Calculated properties

Task: estimate the HISS result for tetragonal Fr2BaCl4 (I4/mmm, tetragonal) (cell parameters taken from Fr2PbCl4).
Answer: theoretical smallest direct gap 6.407 eV

Q: What does PET-OMat-S (machine-learned potential) give for hexagonal Y2NS (P63/mmc, hexagonal)?
A: The bulk modulus is 114 GPa.

Task: estimate the DFT-r2SCAN result for monoclinic RbCuSeTe2 (C2/c, monoclinic) (cell parameters taken from RbAuSeTe2) (remark: without LO-TO splitting).
Answer: top optical phonon 223 cm⁻¹

Task: estimate the DFT-HSE06 result for α-Ta2C (P-3m1) (+0.8% biaxial strain in the (11-20) plane).
Answer: lowest optical phonon at the zone centre (negative if imaginary) 126.3 cm⁻¹

Q: What does PBEsol+DMFT give for tetragonal Fe8Co2GaSn (I4/mmm, tetragonal)?
A: The largest lasting moment of a d shell in the paramagnet is 2.364 μB and the largest instantaneous moment of a d shell is 2.658 μB.

Q: What does DFT-PBEsol give for trigonal NaBaLaBr6 (P3, trigonal)?
A: The bulk modulus is 31 GPa.

Q: What does DFT-HSE06 give for Sc3Pt2 (P-3m1)?
A: The density of states within about 0.2 eV of the Fermi level is 0.451 states/eV per atom.

Q: What does DFT-r2SCAN give for orthorhombic GaAl5As6 (C222, orthorhombic)?
A: The volume is 22.9 Å³ per atom.

Task: estimate the DFT-PBEsol result for tetragonal TiWCu (I4mm, tetragonal).
Answer: lowest optical phonon at the zone centre (negative if imaginary) 172.0 cm⁻¹

Task: estimate the DFT-r2SCAN result for hexagonal YPd2Al3 (P6/mmm, hexagonal).
Answer: resistivity at 300 K 14.6 μΩ cm

Task: estimate the DFT-PBEsol result for tetragonal Cs5AuBr4 (I4/mmm, tetragonal).
Answer: theoretical smallest direct gap 2.707 eV

Task: estimate the DFT-PBEsol result for monoclinic ordered Cd0.75Zn0.25O (Pm, monoclinic).
Answer: volume 14.9 Å³ per atom

Task: estimate the DD-RSH-CAM result for tetragonal ordered Ga0.5Al0.5N (P4/nmm, tetragonal).
Answer: theoretical smallest direct gap 4.185 eV

Task: estimate the DFT-r2SCAN result for monoclinic Gd3GaO6 (Cm, monoclinic) (remark: doubtful).
Answer: hole mass (harmonic mean over directions) 1.456 m_e

Q: What does DFT (LDA) give for tetragonal MgMoNi2C (P4/mmm, tetragonal) (cell parameters taken from MgFeNi2C)?
A: The net moment is 0.10 μB per atom.

Q: What does DFT-HSE06 give for rhombohedral ordered In0.2Al0.8Sb (R3m, rhombohedral)?
A: The theoretical band gap is 1.47 eV.

Task: estimate the PET-OMAD-S (machine-learned potential) result for ZrNi5 (Cmmm) (+1.6% uniaxial strain along [010]).
Answer: lowest optical phonon at the zone centre (negative if imaginary) 137.8 cm⁻¹

Q: What does MS1 give for trigonal Ca2GeS3 (P-3m1, trigonal)?
A: The energy of formation is -1.54 eV per atom.

Q: What does rMS-RPBEl give for hexagonal LaNi2Al3 (P6/mmm, hexagonal)?
A: The density of states within about 0.2 eV of the Fermi level is 0.671 states/eV per atom.

Task: estimate the evGW@r2SCAN result for tetragonal Ag2CdO4 (I41/a, tetragonal).
Answer: theoretical smallest direct gap 2.168 eV

Q: What does LMBJ give for cubic TiAuGa (F-43m, cubic) (remark: doubtful)?
A: The hole mass (harmonic mean over directions) is 0.976 m_e.

Task: estimate the rVV10 result for rhombohedral H6O2ICl (R3m, rhombohedral) (-3% (0001) biaxial strain, out-of-plane dimension fixed).
Answer: energy relative to the unstrained cell 3.861 meV/atom and mean in-plane stress, positive in tension -1.600 GPa

Q: What does DFT-r2SCAN give for orthorhombic BeZnTe2 (Pmn21, orthorhombic) (+1.2% [001] uniaxial strain)?
A: The energy relative to the unstrained cell is 0.691 meV/atom and the uniaxial stress, positive in tension is 0.730 GPa.

Q: What does DFT-PBEsol give for pseudobrookite-type Al2TiO5 (+2.4% [010] uniaxial strain)?
A: The energy relative to the unstrained cell is 4.903 meV/atom and the uniaxial stress, positive in tension is 6.415 GPa.

Q: What does DD-RSH-CAM give for monoclinic ordered BeHg0.5Zn0.5Te2 (Cm, monoclinic)?
A: The theoretical band gap is 2.02 eV.

Task: estimate the DFT-PBEsol result for tetragonal ZrGeO4 (I41/a, tetragonal) (+1.6% (100) biaxial strain, out-of-plane dimension fixed) (remark: without LO-TO splitting).
Answer: top optical phonon 738 cm⁻¹
When unstrained ZrGeO4 (I41/a) is measured, the highest zone-centre phonon is 802 cm⁻¹ (powder, Raman spectroscopy).

Q: What does DFT-HSE06 give for orthorhombic LuScInF7 (Amm2, orthorhombic)?
A: The theoretical smallest direct gap is 5.564 eV.

Q: What does DFT-r2SCAN give for CdHgVO4 (Cm)?
A: The mean distance from the Hg site to its 5 nearest neighbours is 2.643 Å.

Q: What does PBEsol+D3 give for Ca2AuCuP2 (P-6m2)?
A: The energy of formation is -0.91 eV per atom.

Task: estimate the PET-OMat-S (machine-learned potential) result for trigonal Al2BAs3 (P3m1, trigonal) (under an applied pressure of 1.5 GPa).
Answer: mean lattice thermal conductivity at 300 K 30.94 W/(m K), lattice thermal conductivity across the c axis at 300 K 33.17 W/(m K), lattice thermal conductivity along the c axis at 300 K 26.48 W/(m K) and mean lattice thermal conductivity at 300 K with a single isotope of each element 31.10 W/(m K)

Q: What does SevenNet-l3i5+D3(BJ) (machine-learned potential) give for trigonal SrSnSO6 (P312, trigonal)?
A: The energy of formation is -1.69 eV per atom.

Task: estimate the DFT-PBEsol result for SrFeCoSi2 (I-4m2) (remark: without LO-TO splitting).
Answer: top optical phonon 421 cm⁻¹